First-principles data

r2SCAN0 run on Zn5In2S8 (I-4m2, No. 119) finished: calculated E_g^dir = 3.635 eV [observed: Zn5In2S8 (P3m1): band gap = 2.88 eV (powder, diffuse reflectance)]
mBJ run on YTaO4 (P-4m2, No. 115) finished: calculated E_g^dir = 4.192 eV [observed: YTaO4 (C2/c): band gap = 5.0 eV (transmittance)]
HSE run on CsGeBiBr6 (P312, No. 149) finished: calculated E_g^dir = 3.582 eV, Hill shear modulus = 3.58 GPa, isotropic Young's modulus in the Voigt–Reuss–Hill (VRH) scheme = 9.66 GPa, C11 = 19.61 GPa, C12 = 12.09 GPa, C13 = 7.52 GPa
SCAN0 run on Rh4Sb4SeS3 (R3, No. 146), under biaxial strain of +3% in the (0001) plane finished: calculated E_g^dir = 2.502 eV
r²SCAN run on InSnPS6 (R3, No. 146) finished: calculated E_g^dir = 1.152 eV
HSE06+D3 run on C8H4N2Se2 (P21/c), on the lattice of C8H4N2S2 finished: calculated E_g^dir = 3.667 eV, m_h* (harmonic average over directions) = 2.672 m0
HSE06+D3 run on thiourea (CH4N2S) (Pnma, No. 62), ε_[001] = +1.2%, uniaxial finished: calculated E_g^dir = 4.638 eV
HSE06@PBE run on CdZnTe2 (P3m1) finished: calculated E_g^dir = 1.448 eV
r²SCAN run on CdZn3SnO6 (R3m, No. 160), strained +4.5% in shear between [1-100] and [0001] finished: calculated E_g^dir = 0.255 eV
HSE run on ordered Al0.75Ga0.25O (C2, No. 5), (001) plane strained biaxially by +2%, remaining dimensions unchanged finished: calculated E_g^dir = 3.811 eV, median optical transition energy E_med = 8.180 eV, E(ε) − E(0) = 9.544 meV per atom, average in-plane stress (σ_xx + σ_yy)/2 (tensile > 0) = 5.961 GPa
r²SCAN run on delafossite LaCuO2, under biaxial strain of -3% in the (11-20) plane finished: calculated E_g^dir = 2.511 eV
GGA-PBEsol run on MgHfTiO5 (Cmc21), +2.4% biaxial strain in the (001) plane finished: calculated E_g^dir = 3.187 eV
HSE run on Ag2CdSiSSe3 (Cm) finished: calculated E_g^dir = 1.600 eV, m_h* (harmonic average over directions) = 0.692 m0
HSE run on ZnSiAs2 (Pna21) finished: calculated E_g^dir = 1.902 eV [observed: ZnSiAs2 (I-42d): smallest direct gap = 2.12 eV (300 K, reflectance spectra)]
r2SCAN+D3(BJ) run on C12H12N2Te2 (P-1), +3% uniaxial strain along [001], other dimensions held finished: calculated E_g^dir = 1.586 eV
LAK run on Pb5GeO8 (P-1, No. 2), (001) plane strained biaxially by +2%, remaining dimensions unchanged finished: calculated E_g^dir = 2.683 eV
GGA-PBEsol run on Cs2NaGaBr6 (Fm-3m, No. 225) finished: calculated E_g^dir = 1.489 eV
HSE run on NaGaAs (C2/m, No. 12) finished: calculated E_g^dir = 1.036 eV
rSCAN run on La2GeCl2 (R-3m, No. 166), under biaxial strain of +0.8% in the (0001) plane finished: calculated E_g^dir = 0.770 eV
HSE06+D3 run on oxammite (C2H10N2O5), (100) plane strained biaxially by +2.4%, remaining dimensions unchanged finished: calculated E_g^dir = 5.152 eV, E(ε) − E(0) = 1.407 meV per atom, average in-plane stress (σ_xx + σ_yy)/2 (tensile > 0) = 1.704 GPa
HSE run on Cu3TaSe4 (I-42m, No. 121) finished: calculated E_g^dir = 1.518 eV
HSE run on HfSn2Se6, sheet finished: calculated E_g^dir = 1.571 eV
HSE run on SrLa2Te2F4 (I4/mmm, No. 139), ε_[001] = +1%, uniaxial finished: calculated E_g^dir = 1.367 eV
HSE06+D3 run on C14H4Se12 (P21, No. 4), in the unit cell of C14H4S12 finished: calculated E_g^dir = 1.737 eV, m_h* (harmonic average over directions) = 0.910 m0